DFT-PBEsol run on LaOsSiH2 in P63/mmc, hexagonal finished: volume = 13 Å³ per atom
r2SCAN+rVV10 run on InNbMoO7 in Pca21, orthorhombic finished: volume = 12 Å³ per atom
DFT (r2SCAN) run on CaCo2Ge2 in I4/mmm finished: volume = 16 Å³ per atom
r2SCAN+rVV10 run on KSr3N8 in P4/mmm finished: volume = 16 Å³ per atom
DFT (r2SCAN) run on CoNi6Ge in Fm-3m, cubic finished: volume = 11 Å³ per atom
DFT (r2SCAN) run on ScCo7Ga16 in C2/m, monoclinic finished: volume = 15 Å³ per atom
r2SCAN+rVV10 run on Zn11InTe8Se4 in P1, no spin finished: volume = 27 Å³ per atom
DFT (r2SCAN) run on L12 TaAl3 finished: volume = 16 Å³ per atom [experimental value: TaAl3 (I4/mmm): volume 15.75 Å³/atom (293 K, diffraction)]
optB88-vdW run on Ag2VO3(OH) in P21, monoclinic finished: volume = 14 Å³ per atom
r2SCAN+rVV10 run on CaBiO2Cl in I4mm, tetragonal finished: volume = 18 Å³ per atom
DFT (r2SCAN) run on Tl2Zn3F8 in C2/m, monoclinic finished: volume = 16 Å³ per atom
r2SCAN+rVV10 run on Ni2Cu2Zn3Ge in Pn-3m, cubic finished: volume = 12 Å³ per atom
DFT (r2SCAN) run on Ni8Cu3Ga4Ge2Si2 in Amm2 finished: volume = 13 Å³ per atom
DFT (r2SCAN) run on LuIr2Ge2 in P4/nmm, tetragonal finished: volume = 17 Å³ per atom
DFT (r2SCAN) run on BeInSiN3 in Cc, monoclinic finished: volume = 10 Å³ per atom
DFT (r2SCAN) run on CuCrO2 in R-3m, rhombohedral finished: volume = 11 Å³ per atom [experimental value: volume 10.91 Å³/atom (diffraction)]
DFT (r2SCAN) run on BiIF2 in P3m1, trigonal finished: volume = 24 Å³ per atom
r2SCANh run on inverse spinel Zn2SnO4 in Imma, orthorhombic finished: volume = 11 Å³ per atom
DFT (r2SCAN) run on Ta3B4As in P-6m2 finished: volume = 11 Å³ per atom
hybrid DFT (HSE06) run on AgPaO3 in Pnma, orthorhombic finished: volume = 15 Å³ per atom
r2SCAN+D4 run on Al5Ta24Se49 in Pm, monoclinic finished: volume = 24 Å³ per atom
DFT (r2SCAN) run on WGa in P4/nmm, tetragonal finished: volume = 16 Å³ per atom
DFT (r2SCAN) run on CaPt2Al in Cmcm finished: volume = 18 Å³ per atom
r2SCAN+rVV10 run on CuGe6Te7 in R-3 finished: volume = 28 Å³ per atom